DFT results

| compound | space group | system | measured | functional | remark | result |
|---|---|---|---|---|---|---|
| LaRuSn₃ | I4mm | - | - | vdW-DF-cx | - | formation energy -0.45 eV per atom |
| YSnAs2 | P4/mmm | - | - | LDA | - | volume 23.4 Å³ per atom |
| CsNa2BiBr6 | R3 | - | - | r²SCAN | - | lowest optical phonon at the zone centre (negative if imaginary) 29.44 cm⁻¹; mean electronic relative permittivity 3.227; long-wavelength refractive index (mean over directions) 1.796; birefringence (extraordinary less ordinary index) -0.017 |
| BaSrMgSb₂ | Cmc2₁ | - | - | r²SCAN | without LO-TO splitting | highest zone-center phonon 244 cm⁻¹ |
| Cu2Al2Se3Te | C2 | - | - | LDA | - | volume 21.9 Å³ per atom |
| SiC | P3m1 | - | SiC (R3m): volume = 10.33 Å³/atom (diffraction) | AM05 | - | volume 10.3 Å³ per atom |
| ScAg₃As₂O₈ | C2/m | at 8 GPa | - | HSE06 | - | volume 12.6 Å³ per atom |
| YScCu₂O₂S₂ | P4mm | - | - | TASK | - | electron effective mass 1.87 electron masses |
| In4PbGe3Te4 | Cm | - | - | rVV10 | - | bulk modulus 28 GPa |
| HfW₃C₂As₂ | P3m1 | - | - | PBEsol | - | bulk modulus 230 GPa |
| ScRh₂NiB | P4/mmm | -3% biaxial strain in the (110) plane | - | MACE-MPA-0 (machine-learned potential) | - | volume 12.9 Å³ per atom |
| ordered Hf₁.₅Zr₁.₅Rh₂Cu | I4/mmm | - | - | r2SCAN+rVV10 | - | density of states within about 0.4 eV of the Fermi level 0.750 states/eV per atom; energy of mixing from Hf3Rh2Cu and Zr3Rh2Cu in the P4/mmm structure 0.807 meV/atom |
| In₃GaN₃Sb | Cm | - | - | PBEsol | doubtful | density of states within about 0.4 eV of the Fermi level 0.194 states/eV per atom |
| ordered Ga₀.₇₅Al₀.₂₅P₀.₂₅Sb₀.₇₅ | Cm | -1% biaxial strain in the (010) plane | - | r²SCAN | - | lattice constant a 13.85 Å; lattice constant b 4.251 Å; lattice constant c 7.241 Å; density 5.004 g/cm³; mean distance to the nearest neighbour 2.498 Å; shortest distance from Ga to its first shell of neighbours 2.359 Å |
| YWN3 | R3c | -1% uniaxial strain along [11-20] | - | PBEsol | - | volume 12.0 Å³ per atom |
| Hg₃S₂Se | R3m | - | - | LDA | - | volume 25.9 Å³ per atom |
| AlB2-type TaB₂ | - | - | volume = 8.81 Å³/atom (diffraction) | HISS+SOC | - | volume 9.0 Å³ per atom |
| ordered Cd₀.₂Hg₀.₄Zn₀.₄S | I4̄m2 | - | - | HSE06 | without LO-TO splitting | highest zone-center phonon 309 cm⁻¹ |
| WC | Cmcm | - | - | r²SCAN | - | lowest optical phonon at the zone centre (negative if imaginary) 92.82 cm⁻¹ |
| Al5PAs4 | I-4m2 | - | - | PBEsol+D3(BJ) | - | formation energy -0.39 eV per atom |
| Fe₃PdB₂ | Fmm2 | - | - | r²SCAN | - | density 8.259 g/cm³; mean distance to the nearest neighbour 2.206 Å; lattice constant a 4.362 Å; lattice constant b 7.372 Å; lattice constant c 7.393 Å; mean distance from the Pd site to its 15 nearest neighbours 2.573 Å |
| ordered Ca₃Mg₀.₅Cd₁.₅In | I4mm | - | - | r²SCAN | - | volume 28.4 Å³ per atom |
| BaSi₂ | P6/mmm | +0.5% uniaxial strain along [11-20] | unstrained BaSi2 (P6/mmm): volume = 26.87 Å³/atom (diffraction) | revTPSS | - | volume 24.4 Å³ per atom |
| MgGeP₂O₈ | C2/m | - | - | MGGAC | doubtful | hole mass (harmonic mean over directions) 1.887 m_e |
| ordered In₀.₈Ga₀.₂As₀.₈Sb₀.₂ | R3m | - | - | PBEsol | - | lowest optical phonon at the zone centre (negative if imaginary) 26.93 cm⁻¹ |
| ordered Cd₀.₄Hg₀.₄Zn₀.₂Se | Imm2 | - | - | MS-PBEl | - | formation energy -0.43 eV per atom |
| ordered Zr₀.₅Ti₀.₅MoN | Pm | - | - | HSE06 | - | density of states within about 0.2 eV of the Fermi level 0.435 states/eV per atom |
| ZrPdCu₄ | F4̄3m | - | - | AM05 | - | formation energy -0.34 eV per atom |
| SrGeS₂ | R3̄m | - | - | PBEsol | - | lowest optical phonon at the zone centre (negative if imaginary) 24.40 cm⁻¹; mean electronic relative permittivity 8.835; long-wavelength refractive index (mean over directions) 2.973 |
| LiThNTe | R-3m | - | - | WC | - | electron effective mass 0.44 electron masses |
| LaH₂I | P3̄m1 | +3.6% shear strain between [11-20] and [0001] | - | PET-MAD-S 1.6+D3(BJ) (machine-learned potential) | - | lowest optical phonon at the zone centre (negative if imaginary) 32.71 cm⁻¹ |
| InSnF₅ | Immm | -1.5% biaxial strain in the (001) plane | - | r²SCAN | - | longest distance from F to its first shell of neighbours 2.030 Å; strain normal to the (001) plane 0.372 % |